Calculated properties

GaCuSeTe [I212121, no. 24], (001)-plane biaxial strain: +1% / PET-MAD-S 1.6 (machine-learned potential) / energy relative to the unstrained cell 0.963 meV/atom / mean in-plane stress, positive in tension 0.646 GPa
Li3PS4 [I-42m, no. 121], P = 5 GPa / GGA-PBEsol / electron effective mass 0.51 electron masses
B2 VRu [Pm-3m] / GGA-PBEsol / volume 13.1 Å³ per atom; vs measured: volume 13.37 Å³/atom (diffraction)
ordered Hf0.5Ti0.5O2 [P-421m, no. 113] / HSE / calculated band gap 3.95 eV; vs measured: Hf0.5Ti0.5O2 (orthorhombic, Pbcn): optical gap 3.42 eV (film, as deposited, indirect allowed transition, XPS Hf:Ti 0.48:0.52, optical absorption)
LiNaClI [R3m, no. 160], P = 2 GPa / HSE06@PBE / calculated band gap 4.24 eV
WMoP2Cl2 [P-6m2], at 1.5 GPa / GGA-PBE / calculated band gap 0.00 eV
Al2NAs [P-4m2, no. 115] / DFT-LDA / density of states within about 0.2 eV of the Fermi level 0.236 states/eV per atom / mean Fermi velocity 5.082 10⁵ m/s
ordered Cd0.5Zn0.5S [P3m1, no. 156], (11-20)-plane biaxial strain: -1% / PET-OMAD-S (machine-learned potential) / lowest optical phonon at the zone centre (negative if imaginary) 51.70 cm⁻¹
GaInSSe [R3m, no. 160], (0001)-plane biaxial strain: +1.6% / MACE-MPA-0+D3(BJ) (machine-learned potential) / volume 26.8 Å³ per atom
ordered In0.5Al0.5N [P3m1, no. 156], +2% biaxial strain in (0001), no Poisson relaxation / GGA-PBE / calculated smallest direct gap 0.860 eV; vs measured: In0.5Al0.5N (alloy, wurtzite, P63mc): optical gap 2.56 eV (film, sputtered on sapphire, degenerate n-type 10^20-10^21 cm-3, Burstein-Moss shifted)
Cu / GFN1-xTB (tight binding) / volume 14.0 Å³ per atom; vs measured: volume 11.79 Å³/atom (293 K, diffraction)
In3Au2Sb [R3m, no. 160], (0001)-plane biaxial strain: +2% / GGA-PBEsol / lattice constant a 4.727 Å / lattice constant c 22.58 Å / density 9.807 g/cm³ / mean distance to the nearest neighbour 2.822 Å / shortest distance from Au to its first shell of neighbours 2.786 Å / longest distance from Au to its first shell of neighbours 2.926 Å
ordered Si0.5Ge0.5O2 [Cmmm, no. 65] / GGA-PBE / lowest optical phonon at the zone centre (negative if imaginary) 184.9 cm⁻¹ / mean electronic relative permittivity 3.941
VSi3C4 [P3m1, no. 156] / DFT-LDA (remark: doubtful: it includes the strain energy of another functional's geometry) / formation energy -0.06 eV per atom
Ge4SeS3 [Pm-3m] / PET-OMat-S (machine-learned potential) / longitudinal speed of sound in a polycrystal 4.653 km/s / transverse speed of sound in a polycrystal 2.678 km/s / elastic Debye temperature 321.6 K
SnPb6Se7 [I4/mmm, no. 139] / rev-vdW-DF2 (remark: doubtful: it includes the strain energy of another functional's geometry) / formation energy -0.57 eV per atom
perovskite SnBaO3, (111)-plane biaxial strain: -1.5% / GGA-PBE / volume 14.3 Å³ per atom; vs measured: unstrained SnBaO3 (Pm-3m): volume 13.87 Å³/atom (diffraction)
ordered Ge0.25Si0.75 [R3m, no. 160], P = 1 GPa / GGA-PBEsol / lattice constant a 3.874 Å / lattice constant c 18.96 Å / density 3.171 g/cm³ / mean distance to the nearest neighbour 2.358 Å / shortest distance from Si to its first shell of neighbours 2.343 Å / longest distance from Si to its first shell of neighbours 2.400 Å
SnSi5C6 [Cm], +2.4% biaxial strain in the (001) plane / GFN1-xTB (tight binding) / hole mass (harmonic mean over directions) 0.961 m_e / energy relative to the unstrained cell 14.02 meV/atom / mean in-plane stress, positive in tension 7.973 GPa
TaNbSe5 [Pm] / GGA-PBEsol / calculated band gap 0.00 eV
V2WHfO8 [Cmmm, no. 65], FM spin arrangement / DFT-LDA / magnetic moment 0.32 μB per atom
Nb2ZrHfO8 [Pm, no. 6] / GGA-PBEsol (remark: doubtful) / density of states within about 0.4 eV of the Fermi level 0.422 states/eV per atom
InGa4AlP6 [R3] / GW (G₀W₀@PBEsol) / calculated band gap 2.06 eV
NiTiSi4 [R-3m, no. 166] / MACE-MPA-0 (machine-learned potential) / bulk modulus 109 GPa
SnSrS3 [R3m, no. 160], P = 4.5 GPa / rev-vdW-DF2 / lattice constant a 3.963 Å / lattice constant c 24.76 Å / density 4.474 g/cm³ / mean distance to the nearest neighbour 2.713 Å / shortest distance from Sr to its first shell of neighbours 2.780 Å / longest distance from Sr to its first shell of neighbours 3.008 Å
CsCl-type LaHg [Pm-3m] / r²SCAN / density of states within about 0.2 eV of the Fermi level 1.325 states/eV per atom / mean Fermi velocity 3.221 10⁵ m/s / shear modulus (Hill average) 16.45 GPa / Young's modulus (Hill average) 44.86 GPa / elastic constant C11 67.64 GPa / elastic constant C12 48.31 GPa
K2Te3 [Pnma, no. 62], +1.2% [010]/[001] shear strain / PBE+D3(BJ) / hole mass (harmonic mean over directions) 1.446 m_e / energy relative to the unstrained cell 0.124 meV/atom / shear stress 0.091 GPa
GaInZn3O6 [R3m, no. 160], (0001)-plane biaxial strain: +2.4% / DFT-LDA / calculated smallest direct gap 1.214 eV
NiCo2Ge6 [P-3m1, no. 164] / SevenNet-0 (machine-learned potential) (remark: without LO-TO splitting) / highest zone-center phonon 233 cm⁻¹
matlockite-type BiOBr, (001)-plane biaxial strain: +2.4% / PBE+D3(BJ) (remark: without LO-TO splitting) / highest zone-center phonon 428 cm⁻¹
InNi2Zr2 [P4/mbm, no. 127] / GGA-PBE / largest spin moment on one atom 0.000 μB
alpha-alane (AlH3), (10-10)-plane biaxial strain: -0.75% / r²SCAN / calculated band gap 3.17 eV; vs measured: unstrained AlH3 (R-3c): optical gap 3.72 eV (powder, UV-vis diffuse reflectance absorption edge)